Calculated properties

- beta-MoSi2 (P6222): r2SCAN meta-GGA (remark: without LO-TO splitting) highest phonon wavenumber at q = 0 (without LO–TO splitting) 419 cm^-1 [experiment: MoSi2 (I4/mmm): highest zone-centre phonon 440 cm⁻¹ (Raman scattering)]
- CaO6V2 (C2/c, monoclinic): r2SCAN meta-GGA (remark: without LO-TO splitting) highest phonon wavenumber at q = 0 (without LO–TO splitting) 987 cm^-1 [experiment: CaO6V2 (C2/m): highest zone-centre phonon 958 cm⁻¹ (powder, Raman spectroscopy)]
- InO4V-III: r2SCAN meta-GGA (remark: without LO-TO splitting) highest phonon wavenumber at q = 0 (without LO–TO splitting) 943 cm^-1 [experiment: highest zone-centre phonon 918 cm⁻¹ (Raman)]
- MgPS2Se (C2/m, monoclinic): r²SCAN+rVV10 (remark: without LO-TO splitting) highest phonon wavenumber at q = 0 (without LO–TO splitting) 567 cm^-1
- N3NbSr2 (C2/c, monoclinic): r2SCAN meta-GGA (remark: without LO-TO splitting) highest phonon wavenumber at q = 0 (without LO–TO splitting) 904 cm^-1
- Ba6Sc2Ti4O17 (P63/mmc): r2SCAN meta-GGA (remark: has imaginary modes; without LO-TO splitting) highest phonon wavenumber at q = 0 (without LO–TO splitting) 896 cm^-1
- F5K2Y (Pnma, orthorhombic): r2SCAN meta-GGA (remark: without LO-TO splitting) highest phonon wavenumber at q = 0 (without LO–TO splitting) 447 cm^-1
- B2Mo3 (P4/mbm, tetragonal): r2SCAN meta-GGA (remark: without LO-TO splitting) highest phonon wavenumber at q = 0 (without LO–TO splitting) 625 cm^-1
- elpasolite Cl6Cs2NaY: r²SCAN+rVV10 (remark: without LO-TO splitting) highest phonon wavenumber at q = 0 (without LO–TO splitting) 295 cm^-1 [experiment: highest zone-centre phonon 285 cm⁻¹ (Raman spectroscopy)]
- CaMg3SiN4 (I41/a): r2SCAN meta-GGA (remark: without LO-TO splitting) highest phonon wavenumber at q = 0 (without LO–TO splitting) 884 cm^-1
- AuBiRb2 (Cmcm, orthorhombic): r²SCAN+rVV10 (remark: without LO-TO splitting) highest phonon wavenumber at q = 0 (without LO–TO splitting) 151 cm^-1
- Al6CrO16Sr4 (I-4m2, tetragonal): r2SCAN meta-GGA (remark: has imaginary modes; without LO-TO splitting) highest phonon wavenumber at q = 0 (without LO–TO splitting) 989 cm^-1
- CaO8P2U (Pnma, orthorhombic): r²SCAN+U (remark: without LO-TO splitting) highest phonon wavenumber at q = 0 (without LO–TO splitting) 1110 cm^-1
- CaF10Ti2 (C2, monoclinic): r2SCAN meta-GGA (remark: has imaginary modes; without LO-TO splitting) highest phonon wavenumber at q = 0 (without LO–TO splitting) 720 cm^-1
- O3RbReS (P2_1/c, monoclinic): r2SCAN meta-GGA (remark: has imaginary modes; without LO-TO splitting) highest phonon wavenumber at q = 0 (without LO–TO splitting) 979 cm^-1
- LaN4Rb2Re (I-4, tetragonal): r2SCAN meta-GGA (remark: has imaginary modes; without LO-TO splitting) highest phonon wavenumber at q = 0 (without LO–TO splitting) 972 cm^-1